First-principles data

CaIrO3(0001) surface (R-3), 14.5 Å thick film; PBEsol; DOS near EF (about ±0.2 eV): 0.542 states/eV per atom; spin polarisation near the Fermi level: -58.79 %; largest atomic spin magnetic moment: 0.525 μ_B
CoAu2Zn5, (100) film, thickness ≈ 8 Å, indices referred to the ordered cell, Ag substituted for the outermost Au; HSE06; calculated electronic band gap: 0.0 eV
Hf7CrZn4N4 (Cm); HSE06; calculated electronic band gap: 0.0 eV
TiCu2Al4 (R3m), substitutional Mo impurity at the Ti site (MoTi), substituted fraction x = 1/4; r²SCAN; DOS near EF (about ±0.4 eV): 0.450 states/eV per atom
chalcopyrite CuInTe2; PBE0; calculated largest energy gap near the Fermi level: 1.596 eV; calculated energy of the lowest unoccupied state relative to the highest occupied state: 1.596 eV; vs observed: band gap 0.95 eV
Y6N5F (C2/m), (010) surface, 15.5 Å film; r2SCAN+SOC; calculated electronic band gap: 0.0 eV
Ca3SnSe4, (110) film, approximately 12 Å thick, {100} in cubic notation, with cadmium replacing the outermost calcium; PBEsol (remark: doubtful); vacuum work function: 5.0 eV
Na4MoN2SO (P1); r²SCAN (remark: doubtful: the cell and its end members may not have kept one structure); energy relative to the composition-weighted average of Na4MoN2O2 and Na4MoN2S2 in their P-1 forms: 7.793 meV per atom